Computed values

Q: What does PBE+D3(BJ) give for Al<sub>2</sub>B<sub>4</sub>N<sub>5</sub>P [P-3m1, No. 164]?
A: The V/N is 11.2 Å³/atom.

Q: What does MEAM (force field) give for CoCu [R-3m, No. 166]?
A: The V/N is 11.6 Å³/atom.

Task: estimate the GGA-PBE result for ordered Cd<sub>0.5</sub>Zn<sub>0.5</sub>O [P-4m2, No. 115] (+0.5% biaxial strain parallel to (100)).
Answer: V/N 14.6 Å³/atom

Q: What does GGA-PBE give for IrPt<sub>2</sub>TiSi<sub>4</sub> [Pm, No. 6]?
A: The V/N is 15.3 Å³/atom.

Q: What does GGA-PBE give for La<sub>4</sub>Al<sub>3</sub>FeO<sub>12</sub> [Im-3m, No. 229] (-1.2% biaxial strain parallel to (001))?
A: The V/N is 11.0 Å³/atom.

Q: What does r2SCAN meta-GGA give for ordered Hf<sub>0.5</sub>Zr<sub>0.5</sub>O<sub>2</sub> [P-4m2, No. 115]?
A: The V/N is 11.1 Å³/atom.

Q: What does GGA-PBE give for Cd5STe4 [R3m]?
A: The V/N is 34.1 Å³/atom.

Q: What does GGA-PBEsol give for D022 VNi<sub>3</sub>?
A: The V/N is 10.8 Å³/atom.
Measurements on it find a volume of 11.31 Å³/atom (diffraction).

Task: estimate the vdW-DF-cx result for Li<sub>2</sub>Co<sub>3</sub>NbO<sub>8</sub> [R-3m, No. 166].
Answer: V/N 9.7 Å³/atom

Task: estimate the PET-OMAD-S (machine-learned potential) result for titanium(III) phosphate (TiPO<sub>4</sub>) [Cmcm, No. 63] (-0.5% biaxial strain parallel to (010)).
Answer: V/N 10.6 Å³/atom
When unstrained TiPO4 (Cmcm) is measured, the volume is 11.09 Å³/atom (diffraction).

Task: estimate the PET-OMAD-S (machine-learned potential) result for Si<sub>4</sub>CGe<sub>3</sub> [Amm2, No. 38] (uniaxial strain ε = -3% along [100]).
Answer: V/N 17.7 Å³/atom

Q: What does r2SCAN+D3(BJ) give for water (H<sub>2</sub>O) [Cmc2<sub>1</sub>, No. 36]?
A: The V/N is 9.5 Å³/atom.
In the lab, it shows a volume of 10.72 Å³/atom (diffraction).

Task: estimate the GGA-PBEsol result for Co2NiSi6 [P-3m1].
Answer: V/N 12.6 Å³/atom

Task: estimate the GGA-PBEsol result for Ni<sub>6</sub>In<sub>2</sub>BiSb [Pmm2, No. 25] (+0.5% biaxial strain parallel to (100)).
Answer: V/N 15.7 Å³/atom

Task: estimate the PET-OMat-S (machine-learned potential) result for MgPt [R-3m].
Answer: V/N 16.5 Å³/atom

Q: What does r2SCAN meta-GGA give for In3GaO6 [R3] (-1% biaxial strain in the (0001) plane)?
A: The V/N is 11.8 Å³/atom.

Q: What does CHGNet 0.3.0+D3(BJ) (machine-learned potential) give for lanthanum yttrium oxide (LaYO<sub>3</sub>) [P3m1, No. 156] (-1.2% biaxial strain parallel to (11-20))?
A: The V/N is 14.8 Å³/atom.

Task: estimate the PET-OMAD-S (machine-learned potential) result for GeSi<sub>5</sub> [P3m1, No. 156].
Answer: V/N 20.4 Å³/atom

Task: estimate the GFN1-xTB (tight binding) result for Ga<sub>5</sub>AlP<sub>6</sub> [P3m1, No. 156].
Answer: V/N 22.3 Å³/atom

Q: What does r2SCAN meta-GGA give for hexagonal sodium phosphide [P6<sub>3</sub>/mmc, No. 194]?
A: The V/N is 22.9 Å³/atom.
In the lab, it shows a volume of 23.32 Å³/atom (165 K, diffraction).

Q: What does GGA-PBE give for RuCu<sub>3</sub> [Pmmm, No. 47]?
A: The V/N is 12.5 Å³/atom.

Task: estimate the r2SCAN meta-GGA result for MoCd<sub>3</sub> [Pm-3m, No. 221].
Answer: V/N 18.7 Å³/atom

Q: What does PET-OMat-S (machine-learned potential) give for NbRh [P4/mmm, No. 123]?
A: The V/N is 16.0 Å³/atom.
In experiments on NbRh (P4/mmm), the volume is 15.38 Å³/atom (diffraction).

Q: What does GGA-PBEsol give for GaAlNAs [R3m]?
A: The V/N is 16.5 Å³/atom.

Q: What does PBEsol+D3 give for Cd2SSe [P-4m2] (-1% uniaxial strain along [100])?
A: The V/N is 26.0 Å³/atom.

Q: What does GFN1-xTB (tight binding) give for Ag<sub>3</sub>CuI<sub>4</sub> [P-43m, No. 215] (+1.6% biaxial strain parallel to (110))?
A: The V/N is 34.7 Å³/atom.

Q: What does MACE-MPA-0 (machine-learned potential) give for Pt<sub>3</sub>NiGeSi<sub>3</sub> [Pm, No. 6] (+0.8% biaxial strain parallel to (001))?
A: The V/N is 15.1 Å³/atom.

Q: What does PBE+D3(BJ) give for ordered SnS<sub>1.5</sub>Se<sub>0.5</sub> [Cm, No. 8] (Cm ordered phase, 42% dissimilar pairs)?
A: The V/N is 23.2 Å³/atom.

Task: estimate the vdW-DF-C09 result for CaCu5-type LaCu<sub>5</sub>.
Answer: V/N 15.1 Å³/atom

Task: estimate the PET-OMat-S (machine-learned potential) result for RhCu<sub>2</sub>Al<sub>6</sub> [C2/m, No. 12] (uniaxial strain ε = -2% along [100]).
Answer: V/N 16.4 Å³/atom

Task: estimate the GGA-PBEsol result for Ga<sub>3</sub>NPAs [Imm2, No. 44].
Answer: V/N 17.6 Å³/atom

Task: estimate the PET-OMat-S (machine-learned potential) result for Ruddlesden–Popper Li<sub>2</sub>SrNb<sub>2</sub>O<sub>7</sub> [I4/mmm, No. 139] (+2% biaxial strain parallel to (001)).
Answer: V/N 12.5 Å³/atom
When unstrained Li2SrNb2O7 (I4/mmm) is measured, the volume is 11.76 Å³/atom (diffraction).